Within PBE, LiNa2S3 (space group #38) is found to have a V/N of 21.1 A^3/atom.
Within PBEsol, WMoN2 (space group Pmm2) is found to have a V/N of 10.0 A^3/atom.
GeSiC2 (space group P-6m2) was studied in PBE+D2, where its V/N equals 14.2 A^3/atom.
V2HfSi (space group Fm-3m) was studied in PBEsol (remark: doubtful), where its V/N equals 14.3 A^3/atom.
As measured, Tl2TeCl6 (Fm-3m) has a volume of 28.68 Å³/atom (diffraction). Within LDA, Tl2TeCl6 (space group #225) is found to have a V/N of 25.4 A^3/atom.
Within MACE-MPA-0 (machine-learned potential), Mo3Al (space group #166) is found to have a V/N of 15.4 A^3/atom.
Within MACE-MPA-0 (machine-learned potential), Ga2AlInO6 (space group #8) is found to have a V/N of 11.4 A^3/atom.
AlGa3P3As (space group #38) (uniaxial strain ∥ [100]: +2.4%) was studied in PET-OMAD-S+D3(BJ) (machine-learned potential), where its V/N equals 20.4 A^3/atom.
Within SevenNet-l3i5 (machine-learned potential), SnCSi6 (space group #111) (biaxial ε∥ = -1%, (001) plane) is found to have a V/N of 18.9 A^3/atom.
Within PBE+D3, MgAlCH (space group #123) (uniaxial strain ∥ [110]: -1.5%) is found to have a V/N of 9.8 A^3/atom.
Within PBEsol, NiRu5Ti4 (space group #123) (biaxial ε∥ = -0.5%, (110) plane) is found to have a V/N of 13.7 A^3/atom.
Ga6AgIr (space group #187) (under an applied pressure of 4 GPa) was studied in PET-MAD-S 1.6 (machine-learned potential), where its V/N equals 16.6 A^3/atom.
GaPt8Lu2Sb (space group #160) was studied in SevenNet-0 (machine-learned potential), where its V/N equals 18.4 A^3/atom.
Within LDA, Pb2NaRbCl6 (space group #123) is found to have a V/N of 33.2 A^3/atom.
When WS2 (R3m) is measured, the volume is 17.74 Å³/atom (diffraction). WS2 (space group Pa-3) was studied in vdW-DF-cx, where its V/N equals 17.0 A^3/atom.
GaAl2B3N6 (space group Cm) (-0.75% uniaxial strain along [010]) was studied in PBE+D3(BJ), where its V/N equals 8.8 A^3/atom.